Simulation summary

## CrVO4-type PVO$_{4}$ (Cmcm), spin polarization neglected
DFT-r2SCAN results
average DOS within approximately ±0.4 eV of the Fermi level: 0.699 states/eV per atom
ΔE with respect to the FM-initialized state: 1175 meV per V atom

## In$_{3}$Al$_{3}$AsSb$_{5}$ (Pmm2)
DFT-r2SCAN results
longest Sb–X distance (X = first-shell neighbor): 2.808 Å

## ThCr2Si2-type LaNi$_{2}$As$_{2}$
SCAN results
average DOS within approximately ±0.2 eV of the Fermi level: 0.465 states/eV per atom

## ordered Sn$_{0.5}$Si$_{0.5}$O$_{2}$ (C2)
DFT-PBE results
average volume per atom: 18 Å^3/atom

## RuCoAl$_{2}$ (Fm-3m), uniaxially strained by -0.8% along [111]
DFT-PBEsol results
average volume per atom: 12 Å^3/atom

## Pd$_{3}$Au$_{3}$In$_{2}$ (R-3m)
MACE-MPA-0 (machine-learned potential) results
average volume per atom: 18 Å^3/atom

## WC-type WN
DFT-PBE results
ΔE$_{f}$: -0.1 eV atom⁻¹
measured: formation enthalpy = -24.5 kJ/mol, or -0.127 eV/atom (δ, WC-type, 298 K)

## rock-salt HfN (Fm-3m), -1.2% biaxial strain in the (001) plane
optB88-vdW results
average volume per atom: 11 Å^3/atom
measured: unstrained HfN (Fm-3m): volume = 11.53 Å³/atom (diffraction)

## ordered Mg$_{0.5}$Zn$_{0.5}$O (P3m1), (0001) biaxial strain, ε = -1.5%
DFT-PBEsol results
static k value: 7

## ordered InP$_{0.5}$Sb$_{0.5}$ (P3m1)
r2SCAN+D3(BJ) results
remark: doubtful: it includes the strain energy of another functional's geometry
ΔE$_{f}$: -0.2 eV atom⁻¹

## Pb$_{3}$Sn$_{2}$S$_{5}$ (C2/m)
DFT-PBEsol results
average volume per atom: 25 Å^3/atom

## HfZrCN (P4/mmm), at 3 gigapascals
DFT-PBE results
average DOS within approximately ±0.2 eV of the Fermi level: 0.232 states/eV per atom
mean Fermi velocity ⟨v$_{F}$⟩: 8.642 10⁵ m/s

## Hf$_{3}$W$_{3}$Al$_{2}$C$_{4}$ (P3m1)
DFT (LDA) results
calculated VBM–CBM gap: 0.0 eV

## SiAl (Cmmm)
DFT-PBE results
average DOS within approximately ±0.2 eV of the Fermi level: 0.414 states/eV per atom
mean Fermi velocity ⟨v$_{F}$⟩: 13.75 10⁵ m/s

## LiGaSiO$_{4}$ (C2/m)
DFT-PBEsol results
lattice parameter a: 9.825 Å
b-axis length: 5.648 Å
cell parameter along the c axis: 4.770 Å
ρ: 4.234 g/cm^3
mean NN distance: 1.737 Å
angle β between the conventional lattice vectors a and c: 90.34 deg

## NiAu$_{2}$InSn (P3m1)
PET-MAD-S 1.6 (machine-learned potential) results
average volume per atom: 20 Å^3/atom

## Ga$_{3}$P$_{2}$As (C222)
DFT-PBE results
average volume per atom: 22 Å^3/atom

## orthorhombic perovskite BaTiO$_{3}$, (001) biaxial strain, ε = +0.5%
DFT-PBE results
average volume per atom: 14 Å^3/atom
measured: unstrained BaTiO3 (Amm2): volume = 12.87 Å³/atom (diffraction)

## CaMgGe (F-43m), (111) biaxial strain, ε = -3%
PBE+D3 results
average volume per atom: 25 Å^3/atom

## Ga2TiO5 (C2/c)
DFT-PBE results
shortest center-to-vertex distance in the O coordination polyhedron: 1.882 Å
longest O–X distance (X = first-shell neighbor): 2.111 Å

## In$_{3}$Ga$_{3}$P$_{5}$As (P3m1)
DFT-r2SCAN results
directionally averaged hole effective mass (harmonic mean): 0.200 m_e

## Fe2CoPd5 (P4/mmm)
SCAN results
total magnetic moment per atom: 1.3 μB per atom

## CuRuIrNi (F-43m)
PET-OMat-S (machine-learned potential) results
lowest Γ-point phonon frequency excluding acoustic modes (imaginary reported as negative): 139.8 1/cm

## InB$_{3}$P$_{4}$ (P-43m)
RPBE+D3 results
B$_{0}$: 119 GPa

## Hf$_{2}$CoPt$_{2}$Si$_{4}$ (Imm2)
MS2 results
average volume per atom: 17 Å^3/atom

## HfNbCo$_{2}$Si$_{2}$ (Pmc2$_{1}$)
DFT-PBE results
ρ: 8.861 g/cm^3
mean NN distance: 2.425 Å
lattice parameter a: 3.733 Å
b-axis length: 7.094 Å
cell parameter along the c axis: 6.303 Å
average distance from the Nb site to its 16 nearest neighbors: 2.928 Å

## ordered Al$_{0.75}$In$_{0.25}$As (P-43m), uniaxially strained by -1% along [110]
HSE06@PBE results
calculated min. direct gap: 1.868 eV

## InGaN2 (P3m1)
MACE-MPA-0 (machine-learned potential) results
ΔE$_{f}$: -0.2 eV atom⁻¹

## ordered Sc$_{0.5}$In$_{0.5}$N (P4/mmm), uniaxially strained by +1.2% along [110]
DFT-r2SCAN results
calculated min. direct gap: 1.305 eV

## spinel Cd$_{2}$SnO$_{4}$
PBE+D3(BJ) results
remark: doubtful: the gap is so narrow that the bands may be crossed or inverted
calculated VBM–CBM gap: 0.1 eV

## Nb$_{3}$CP$_{2}$ (R32)
PET-OMat-S (machine-learned potential) results
remark: without LO-TO splitting
top zone-centre optical mode: 398 1/cm

## theta-TaN (P-6m2), +2.4% [1-100] uniaxial strain, lateral dimensions fixed
DFT-PBEsol results
lowest Γ-point phonon frequency excluding acoustic modes (imaginary reported as negative): 500.8 1/cm